Computed values

According to PBE+D4, Li2MgSb2O7 [I4/mmm] (at 3 GPa) has a calculated band gap of 0.85 eV.
According to LDA, CrN [P-6m2] (+1.12% shear strain between [1-100] and [11-20]) has a DOS near E$_{F}$ (about ±0.2 eV) of 0.636 states/eV per atom, an average v$_{F}$ of 3.605 10⁵ m/s, a strain energy per atom of 0.871 meV atom⁻¹ and a τ$_{shear}$ of 3.240 GPa.
According to LDA, AlBNP [#187] (remark: doubtful: the gap is so narrow that the bands may be crossed or inverted) has a calculated direct gap E$_{g}$,dir of 0.414 eV.
At the PBE+D3(BJ) level, tin platinum sulfide (SnPtS$_{4}$) [#156] shows a calculated direct gap E$_{g}$,dir of 1.341 eV.
At the MACE-MPA-0 (machine-learned potential) level, scandium bismuth aluminum oxide (ScBiAl$_{2}$O$_{6}$) [#146] (remark: without LO-TO splitting) shows a highest-frequency Γ mode without LO–TO splitting of 705 cm-1.
According to PBE, Y2TaNbO8 [Pnc2] (remark: doubtful: it includes the strain energy of another functional's geometry) has an E$_{form}$ of -3.03 eV/atom.
According to PET-OMat-S (machine-learned potential), intermetallic LiIrAl$_{2}$ [#225] has a cell volume per atom of 13.7 Å³ per atom. In experiments on LiIrAl2 (Fm-3m), the volume is 13.54 Å³/atom (diffraction).
At the PBEsol level, silver chromium oxide (AgCrO$_{2}$) [#12] (-2% isotropic strain within the (100) plane) shows a cell volume per atom of 11.3 Å³ per atom. Experiment gives unstrained AgCrO2 (R-3m) a volume of 11.90 Å³/atom (diffraction).